Simulation summary

LAK run on Cu2O (copper oxide) [Pn-3m, cubic] finished: volume per atom = 13.6 Å³ per atom [lab value: volume 12.96 Å³/atom (diffraction)]
r2SCAN+D4 run on Ga2Al2PAs3 [Fmm2, orthorhombic], +1.5% biaxial strain in the (001) plane finished: low-frequency dielectric constant = 11.5
PBEsol+DMFT run on Nb-Co-Cu compound NbCo2Cu [Fm-3m, cubic] finished: largest persistent d-electron local moment in the paramagnet = 0.136 μB, maximum instantaneous local moment of a d shell = 1.732 μB, quasiparticle mass renormalisation = 1.392
GGA-PBEsol run on IrPt2Cu [Pmmm] finished: density of states within about 0.2 eV of the Fermi energy = 1.102 states/eV per atom, mean Fermi speed = 2.828 10⁵ m/s